First-principles data

When As4 Nb1 Ta1 [P1, No. 1] is calculated with HISS, the volume per atom is 17.7 Å³ per atom. When Sc2GeSe [R-3m] is calculated with PET-OMAD-S (machine-learned potential), the volume per atom is 20.1 Å³ per atom. We ran DFT (PBEsol) on B1 Br3 Cl2 Sc4 [C2/m, No. 12] and found that its volume per atom is 21.8 Å³ per atom. When In3 Se2 [Fdd2, No. 43] is calculated with DFT (PBEsol), the volume per atom is 25.1 Å³ per atom. When NbMoCo2Si2 [Pmn21] is calculated with DFT (PBEsol), the volume per atom is 12.6 Å³ per atom. We ran r2SCAN meta-GGA on Br2 Cl4 Te1 Tl2 [I4/m, No. 87] and found that its volume per atom is 30.7 Å³ per atom. When Cr1 Cs2 H6 Mg1 [P$\bar{3}$m1, No. 164] is calculated with HSE06 hybrid DFT, the volume per atom is 17.7 Å³ per atom. We ran r2SCAN meta-GGA on O1 Se1 Zn2 [I$\bar{4}$2d, No. 122] and found that its volume per atom is 16.5 Å³ per atom. Experimentally, MgTe (P63mc) has a volume of 33.00 Å³/atom (diffraction). We ran HSE06+D3 on MgTe [R-3m] and found that its volume per atom is 32.9 Å³ per atom. We ran DFT (PBEsol) on PtAgCu2Al6 [Cm] and found that its volume per atom is 15.6 Å³ per atom. We ran r²SCAN+D3(BJ) on SrHOBr [C2/m] and found that its volume per atom is 20.3 Å³ per atom. When Ge2 Ni2 Sc1 [I4/mmm, No. 139] is calculated with DFT (PBEsol), the volume per atom is 14.7 Å³ per atom. When Mo1 Pt4 [I4/m, No. 87] is calculated with PET-OMat-S (machine-learned potential), the volume per atom is 15.5 Å³ per atom. We ran DFT (PBEsol) on Bi1 In1 Se3 [Pnma, No. 62] and found that its volume per atom is 27.0 Å³ per atom. We ran r2SCAN meta-GGA on Ag3 Ca4 Pd1 Zn2 [C2, No. 5] and found that its volume per atom is 23.1 Å³ per atom. We ran PET-MAD-S 1.6 (machine-learned potential) on Al4 W3 [I4/mmm, No. 139] and found that its volume per atom is 15.2 Å³ per atom. We ran r2SCAN meta-GGA on Ba2 Cr1 Mn1 O14 P4 [P1, No. 1] and found that its volume per atom is 13.2 Å³ per atom. We ran HSE06 hybrid DFT on Be1 S4 Zn3 [I$\bar{4}$2m, No. 121] and found that its volume per atom is 18.4 Å³ per atom. We ran DFT (PBEsol) on Pd4 Pt4 Zn3 [Cm, No. 8] and found that its volume per atom is 14.4 Å³ per atom. We ran r²SCAN+rVV10 on Fe3 Ni1 [R$\bar{3}$m, No. 166] and found that its volume per atom is 11.4 Å³ per atom. We ran PET-MAD-S 1.6 (machine-learned potential) on Ba1 La2 Pt1 [R$\bar{3}$m, No. 166] and found that its volume per atom is 41.2 Å³ per atom. We ran HSE06 hybrid DFT on Br2 Cl4 Rb2 Ti1 [I4/mmm, No. 139] and found that its volume per atom is 30.8 Å³ per atom. We ran AM05 on K1 O9 Rb2 Ta3 [P3m1, No. 156] and found that its volume per atom is 13.0 Å³ per atom. When Al4 Ni3 Rh1 [P4/mmm, No. 123] is calculated with DFT (PBEsol), the volume per atom is 12.1 Å³ per atom. When C2 Zr3 [Immm, No. 71] is calculated with HSE06 hybrid DFT, the volume per atom is 15.5 Å³ per atom. We ran HSE06 hybrid DFT on Ba2TiSnO6 [Fm-3m] and found that its volume per atom is 13.3 Å³ per atom. When Se4 Sr5 Te1 [I4/m, No. 87] is calculated with PET-OMAD-S+D3(BJ) (machine-learned potential), the volume per atom is 29.7 Å³ per atom. As measured, CdO (Fm-3m) has a volume of 12.94 Å³/atom (diffraction). When rock-salt CdO is calculated with SOGGA, the volume per atom is 12.9 Å³ per atom. When Ba1 F14 Sr3 Zn3 [P31m, No. 157] is calculated with DFT (PBEsol), the volume per atom is 13.8 Å³ per atom. We ran r2SCAN meta-GGA on Ga2 Ru1 Sc3 Zn3 [P$\bar{6}$2m, No. 189] and found that its volume per atom is 17.3 Å³ per atom. In the lab, B1 Mo1 (I41/amd) shows a volume of 10.23 Å³/atom (diffraction). When B1 Mo1 [P2$_{1}$/m, No. 11] is calculated with DFT (PBEsol), the volume per atom is 10.2 Å³ per atom. In experiments on Ba1 Ni1 O3 (P63mc), the volume is 13.20 Å³/atom (diffraction). When Ba1 Ni1 O3 [P6$_{3}$mc, No. 186] is calculated with DFT (PBEsol), the volume per atom is 13.0 Å³ per atom.